{"compound": "Fe2Pt3Co", "space_group": "P4/mmm", "method": "EAM (force field)", "Hill shear modulus [GPa]": 60.10, "VRH Young's modulus [GPa]": 165.2, "elastic tensor component C11 [GPa]": 328.0, "elastic tensor component C12 [GPa]": 151.1, "elastic tensor component C13 [GPa]": 199.5, "elastic tensor component C33 [GPa]": 234.6}
{"compound": "Mn10FeCo", "space_group": "Cmmm, orthorhombic", "system": "periodic 1/1 multilayer", "method": "MEAM (force field)", "Hill shear modulus [GPa]": 42.30, "VRH Young's modulus [GPa]": 115.6, "Hill-averaged Poisson ratio": 0.366, "longitudinal sound speed in the polycrystalline material [km/s]": 5.168, "vt (polycrystal) [km/s]": 2.373, "Debye temperature (elastic) [K]": 345.5}
{"compound": "Nb10CuAg", "space_group": "Cmmm, orthorhombic", "system": "periodic 1/1 multilayer", "method": "PET-MAD-S 1.6 (machine-learned potential)", "Hill shear modulus [GPa]": 42.23, "VRH Young's modulus [GPa]": 115.5, "Hill-averaged Poisson ratio": 0.368, "longitudinal sound speed in the polycrystalline material [km/s]": 4.817, "vt (polycrystal) [km/s]": 2.201, "Debye temperature (elastic) [K]": 284.6}
{"compound": "Hf4Au2AlIn", "space_group": "P4/mmm", "system": "1 + 1 superlattice", "method": "PET-OMat-S (machine-learned potential)", "Hill shear modulus [GPa]": 32.87, "VRH Young's modulus [GPa]": 89.96, "Hill-averaged Poisson ratio": 0.368, "longitudinal sound speed in the polycrystalline material [km/s]": 3.453, "vt (polycrystal) [km/s]": 1.576, "Debye temperature (elastic) [K]": 196.2}
{"compound": "Pt2Co3Cu3", "space_group": "R-3m", "system": "1 + 1 superlattice", "method": "MACE-MPA-0 (machine-learned potential)", "Hill shear modulus [GPa]": 76.61, "VRH Young's modulus [GPa]": 201.5, "Hill-averaged Poisson ratio": 0.315, "longitudinal sound speed in the polycrystalline material [km/s]": 4.773, "vt (polycrystal) [km/s]": 2.479, "Debye temperature (elastic) [K]": 354.8}
{"compound": "NbVReMoB4", "space_group": "Amm2, orthorhombic", "system": "periodic 2/2 multilayer", "method": "PET-OMAD-S (machine-learned potential)", "Hill shear modulus [GPa]": 172.2, "VRH Young's modulus [GPa]": 427.2, "Hill-averaged Poisson ratio": 0.240, "longitudinal sound speed in the polycrystalline material [km/s]": 7.191, "vt (polycrystal) [km/s]": 4.205, "Debye temperature (elastic) [K]": 644.4}
{"compound": "TiNbC", "space_group": "P-3m1", "system": "2 + 2 superlattice", "method": "MACE-MPA-0 (machine-learned potential)", "Hill shear modulus [GPa]": 53.62, "VRH Young's modulus [GPa]": 145.5, "elastic tensor component C11 [GPa]": 345.5, "elastic tensor component C12 [GPa]": 127.6, "elastic tensor component C13 [GPa]": 77.22, "elastic tensor component C33 [GPa]": 284.2}
{"compound": "ordered CaMg2Se1.5S1.5", "space_group": "P2/c, monoclinic", "system": "periodic 2/2 multilayer", "method": "PET-OMat-S+D3(BJ) (machine-learned potential)", "Hill shear modulus [GPa]": 45.79, "VRH Young's modulus [GPa]": 111.9, "Hill-averaged Poisson ratio": 0.222, "longitudinal sound speed in the polycrystalline material [km/s]": 6.052, "vt (polycrystal) [km/s]": 3.619, "Debye temperature (elastic) [K]": 437.8}
{"compound": "wurtzite zinc(II) oxide", "method": "DFT-HSE06", "Hill shear modulus [GPa]": 46.89, "VRH Young's modulus [GPa]": 127.0, "elastic tensor component C11 [GPa]": 212.4, "elastic tensor component C12 [GPa]": 120.8, "elastic tensor component C13 [GPa]": 104.4, "elastic tensor component C33 [GPa]": 218.6, "experiment": "shear modulus 45.5 GPa (298 K, isotropic average from single-crystal elastic constants), Young's modulus 125 GPa (ceramic, approximate, extrapolated to zero porosity, ultrasonic velocity), C11 207 GPa (300 K), C12 120 GPa (zincite, single crystal, 298 K), C13 105.1 GPa (single crystal), C33 209.5 GPa (wurtzite, 298 K)"}
{"compound": "ordered Ba0.75Sr0.25CaSn0.5Si0.5", "space_group": "Pm, monoclinic", "system": "periodic 1/1 multilayer", "method": "PET-OMat-S (machine-learned potential)", "Hill shear modulus [GPa]": 19.04, "VRH Young's modulus [GPa]": 46.84, "highest phonon frequency at q = 0 for the cell used in the calculation [1/cm]": 198.2, "Hill-averaged Poisson ratio": 0.230, "longitudinal sound speed in the polycrystalline material [km/s]": 3.799, "vt (polycrystal) [km/s]": 2.249}
{"compound": "KInSb", "space_group": "C2/m, monoclinic", "method": "PET-OMAD-S (machine-learned potential)", "Hill shear modulus [GPa]": 8.26, "VRH Young's modulus [GPa]": 21.88, "Hill-averaged Poisson ratio": 0.325, "longitudinal sound speed in the polycrystalline material [km/s]": 2.717, "vt (polycrystal) [km/s]": 1.383, "Debye temperature (elastic) [K]": 140.6}
{"compound": "ordered Ca2Pt2Zn0.5Cd0.5", "space_group": "Pmmm, orthorhombic", "system": "periodic 1/1 multilayer", "method": "PET-OMAD-S (machine-learned potential)", "Hill shear modulus [GPa]": 32.34, "VRH Young's modulus [GPa]": 85.87, "Hill-averaged Poisson ratio": 0.328, "longitudinal sound speed in the polycrystalline material [km/s]": 3.788, "vt (polycrystal) [km/s]": 1.918, "Debye temperature (elastic) [K]": 231.5}
{"compound": "Pt2B", "space_group": "Pnnm, orthorhombic", "method": "MACE-MPA-0 (machine-learned potential)", "Hill shear modulus [GPa]": 50.62, "VRH Young's modulus [GPa]": 141.5, "highest phonon frequency at q = 0 for the cell used in the calculation [1/cm]": 558.0, "Hill-averaged Poisson ratio": 0.398, "longitudinal sound speed in the polycrystalline material [km/s]": 4.239, "vt (polycrystal) [km/s]": 1.748}
{"compound": "Mg4RhNi2Ag", "space_group": "R-3m", "method": "PET-OMat-S (machine-learned potential)", "Hill shear modulus [GPa]": 21.55, "VRH Young's modulus [GPa]": 59.75, "elastic tensor component C11 [GPa]": 151.6, "elastic tensor component C12 [GPa]": 66.02, "elastic tensor component C13 [GPa]": 47.04, "elastic tensor component C33 [GPa]": 162.5}
{"compound": "rock-salt indium(III) arsenide", "space_group": "Fm-3m, cubic", "method": "MACE-MPA-0 (machine-learned potential)", "Hill shear modulus [GPa]": 26.88, "VRH Young's modulus [GPa]": 70.64, "elastic tensor component C11 [GPa]": 123.1, "elastic tensor component C12 [GPa]": 33.35, "elastic tensor component C44 [GPa]": 18.82, "Hill-averaged Poisson ratio": 0.314, "experiment": "InAs (F-43m): shear modulus 29.5 GPa (isotropic average of measured elastic constants), Young's modulus 74 GPa, Poisson's ratio 0.282 (isotropic average of measured elastic constants)"}
{"compound": "TiNbCo4", "space_group": "Pmma, orthorhombic", "system": "periodic 2/2 multilayer", "method": "SevenNet-0 (machine-learned potential)", "Hill shear modulus [GPa]": 53.92, "VRH Young's modulus [GPa]": 147.6, "Hill-averaged Poisson ratio": 0.368, "longitudinal sound speed in the polycrystalline material [km/s]": 5.582, "vt (polycrystal) [km/s]": 2.548, "Debye temperature (elastic) [K]": 368.0}
{"compound": "ordered AlAs0.5P0.5", "space_group": "P-6m2, hexagonal", "system": "periodic 3/3 multilayer", "method": "GFN1-xTB (tight binding)", "Hill shear modulus [GPa]": 30.13, "VRH Young's modulus [GPa]": 80.75, "Hill-averaged Poisson ratio": 0.340, "longitudinal sound speed in the polycrystalline material [km/s]": 5.646, "vt (polycrystal) [km/s]": 2.781, "Debye temperature (elastic) [K]": 361.3}
{"compound": "LaZnAlGaGe", "space_group": "P4mm, tetragonal", "system": "periodic 1/1 multilayer", "method": "PET-OMat-S (machine-learned potential)", "Hill shear modulus [GPa]": 21.59, "VRH Young's modulus [GPa]": 58.49, "Hill-averaged Poisson ratio": 0.355, "longitudinal sound speed in the polycrystalline material [km/s]": 3.970, "vt (polycrystal) [km/s]": 1.884, "Debye temperature (elastic) [K]": 230.9}
{"compound": "ordered CdSe0.5S0.5", "space_group": "P3m1, trigonal", "system": "periodic 3/3 multilayer", "method": "PET-OMAD-S (machine-learned potential)", "Hill shear modulus [GPa]": 15.74, "VRH Young's modulus [GPa]": 43.11, "Hill-averaged Poisson ratio": 0.370, "longitudinal sound speed in the polycrystalline material [km/s]": 3.798, "vt (polycrystal) [km/s]": 1.727, "Debye temperature (elastic) [K]": 194.6}
{"compound": "CuHg2BSe2S2", "space_group": "P-4, tetragonal", "system": "periodic 2/2 multilayer", "method": "MACE-MPA-0+D3(BJ) (machine-learned potential)", "Hill shear modulus [GPa]": 17.60, "VRH Young's modulus [GPa]": 48.69, "Hill-averaged Poisson ratio": 0.383, "longitudinal sound speed in the polycrystalline material [km/s]": 3.637, "vt (polycrystal) [km/s]": 1.583, "Debye temperature (elastic) [K]": 194.1}
{"compound": "Co2Cu3Pd3", "space_group": "Pmmn", "system": "2 + 2 superlattice", "method": "EAM (force field)", "Hill shear modulus [GPa]": 46.01, "VRH Young's modulus [GPa]": 125.3, "Hill-averaged Poisson ratio": 0.361, "longitudinal sound speed in the polycrystalline material [km/s]": 4.591, "vt (polycrystal) [km/s]": 2.138, "Debye temperature (elastic) [K]": 305.3}
{"compound": "ZrTl3Cd3", "space_group": "R3m, rhombohedral", "system": "periodic 2/2 multilayer", "method": "PET-MAD-S 1.6 (machine-learned potential)", "Hill shear modulus [GPa]": 25.58, "VRH Young's modulus [GPa]": 65.56, "Hill-averaged Poisson ratio": 0.282, "longitudinal sound speed in the polycrystalline material [km/s]": 2.943, "vt (polycrystal) [km/s]": 1.623, "Debye temperature (elastic) [K]": 183.1}
{"compound": "ordered Mo0.5W0.5", "space_group": "P4/nmm, tetragonal", "system": "periodic 4/4 multilayer", "method": "DFT-r2SCAN", "remark": "doubtful: differences from other cells or methods may come from unequal k-meshes, smearings or other settings", "Hill shear modulus [GPa]": 135.1, "VRH Young's modulus [GPa]": 351.8}
{"compound": "Fe3CuBi4Te4", "space_group": "Pm", "method": "SevenNet-0 (machine-learned potential)", "remark": "not the ground state; doubtful: it relaxed to a cell whose proportions differ from the given one's by over 8%", "Hill shear modulus [GPa]": 5.20, "VRH Young's modulus [GPa]": 14.57, "highest phonon frequency at q = 0 for the cell used in the calculation [1/cm]": 238.0, "Hill-averaged Poisson ratio": 0.400, "longitudinal sound speed in the polycrystalline material [km/s]": 2.140, "vt (polycrystal) [km/s]": 0.874}
{"compound": "ordered CeAuSi0.5Ge0.5", "space_group": "P3m1, trigonal", "system": "periodic 1/1 multilayer", "method": "MACE-MPA-0 (machine-learned potential)", "Hill shear modulus [GPa]": 39.63, "VRH Young's modulus [GPa]": 100.8, "highest phonon frequency at q = 0 for the cell used in the calculation [1/cm]": 268.9, "Hill-averaged Poisson ratio": 0.271, "longitudinal sound speed in the polycrystalline material [km/s]": 3.636, "vt (polycrystal) [km/s]": 2.038}
{"compound": "ordered NbCoSi0.5Ge0.5", "space_group": "P21/m, monoclinic", "system": "periodic 2/2 multilayer", "method": "MACE-MPA-0 (machine-learned potential)", "Hill shear modulus [GPa]": 101.1, "VRH Young's modulus [GPa]": 264.4, "highest phonon frequency at q = 0 for the cell used in the calculation [1/cm]": 417.0, "Hill-averaged Poisson ratio": 0.307, "longitudinal sound speed in the polycrystalline material [km/s]": 6.710, "vt (polycrystal) [km/s]": 3.541}
{"compound": "TaCu2Pd", "space_group": "Pmmn, orthorhombic", "method": "PET-OMat-S (machine-learned potential)", "Hill shear modulus [GPa]": 68.94, "VRH Young's modulus [GPa]": 182.2, "highest phonon frequency at q = 0 for the cell used in the calculation [1/cm]": 230.0, "Hill-averaged Poisson ratio": 0.322, "longitudinal sound speed in the polycrystalline material [km/s]": 4.643, "vt (polycrystal) [km/s]": 2.380}
{"compound": "C15 ScAl2", "method": "SevenNet-0 (machine-learned potential)", "Hill shear modulus [GPa]": 32.21, "VRH Young's modulus [GPa]": 86.37, "elastic tensor component C11 [GPa]": 134.2, "elastic tensor component C12 [GPa]": 68.39, "elastic tensor component C44 [GPa]": 31.76, "Hill-averaged Poisson ratio": 0.341}
{"compound": "CdHgSe2", "space_group": "P-4m2", "system": "2 + 2 superlattice", "method": "Stillinger-Weber (force field)", "Hill shear modulus [GPa]": 24.48, "VRH Young's modulus [GPa]": 63.56, "Hill-averaged Poisson ratio": 0.298, "longitudinal sound speed in the polycrystalline material [km/s]": 3.488, "vt (polycrystal) [km/s]": 1.869, "Debye temperature (elastic) [K]": 204.9}
{"compound": "Mn3Co", "space_group": "Pmmn, orthorhombic", "method": "PET-OMat-S (machine-learned potential)", "Hill shear modulus [GPa]": 122.3, "VRH Young's modulus [GPa]": 293.2, "Hill-averaged Poisson ratio": 0.199, "longitudinal sound speed in the polycrystalline material [km/s]": 6.072, "vt (polycrystal) [km/s]": 3.724, "Debye temperature (elastic) [K]": 558.3}
{"compound": "ordered SrSbO2Br0.5Cl0.5", "space_group": "Pm, monoclinic", "system": "periodic 1/1 multilayer", "method": "MACE-MPA-0 (machine-learned potential)", "Hill shear modulus [GPa]": 18.81, "VRH Young's modulus [GPa]": 47.93, "highest phonon frequency at q = 0 for the cell used in the calculation [1/cm]": 602.8, "Hill-averaged Poisson ratio": 0.274, "longitudinal sound speed in the polycrystalline material [km/s]": 3.686, "vt (polycrystal) [km/s]": 2.057}
{"compound": "Pd2Pt2NiCu3", "space_group": "P4/mmm, tetragonal", "system": "periodic 2/2 multilayer", "method": "DFT-PBEsol", "Hill shear modulus [GPa]": 69.87, "VRH Young's modulus [GPa]": 188.8, "elastic tensor component C11 [GPa]": 289.2, "elastic tensor component C12 [GPa]": 164.8, "elastic tensor component C13 [GPa]": 190.2, "elastic tensor component C33 [GPa]": 235.0}